Volume: theory against experiment

TaCl5 (C2/m). Calculations give 28.7 Å³/atom with DFT-r2SCAN, 35.37 Å³/atom with DFT-HSE06, 36.06 Å³/atom with DFT-PBE, 29.64 Å³/atom with DFT-PBEsol and 35.46 Å³/atom with PBE0. Experiment gives 26.38 Å³/atom (193 K, diffraction).

YbFe2O4 (R-3m). Calculations give 11.91 Å³/atom with DFT-PBEsol, 12.18 Å³/atom with DFT-r2SCAN, 12.9 Å³/atom with RPBE, 11.39 Å³/atom with DFT (LDA) and 12.47 Å³/atom with DFT-PBE. Measurements give 12.33 Å³/atom (diffraction).

CsEr2Cu3Se5 (Cmcm). Calculations give 23.38 Å³/atom with DFT-r2SCAN and 22.71 Å³/atom with HSEsol. In the lab it is 23.57 Å³/atom (diffraction).

LiPt3B (P-62m). Calculations give 14.05 Å³/atom with DFT-PBE, 13.59 Å³/atom with DFT-PBEsol and 13.77 Å³/atom with DFT-r2SCAN. Experiment gives 13.63 Å³/atom (diffraction).

C4H7K3O12P2 (P-1). Calculations give 11.92 Å³/atom with r2SCAN+rVV10. In the lab it is 12.42 Å³/atom (diffraction).

NdZn2 (Imma). Calculations give 21.09 Å³/atom with DFT-r2SCAN and 20.29 Å³/atom with DFT-PBEsol. Experiment gives 21.44 Å³/atom (diffraction).

norsethite BaMg(CO3)2 (R-3m). Calculations give 11.93 Å³/atom with r2SCAN+rVV10, 12.13 Å³/atom with DFT-r2SCAN, 12.26 Å³/atom with DFT-HSE06, 12 Å³/atom with DFT-PBEsol and 12.56 Å³/atom with DFT-PBE. In the lab it is 12.21 Å³/atom (diffraction).

Zr2Au (I4/mmm). Calculations give 20.91 Å³/atom with r2SCAN+rVV10, 21.14 Å³/atom with DFT-r2SCAN, 20.71 Å³/atom with revTPSS, 20.06 Å³/atom with DFT (LDA) and 21.31 Å³/atom with DFT-PBE. Measurements give 20.52 Å³/atom (diffraction).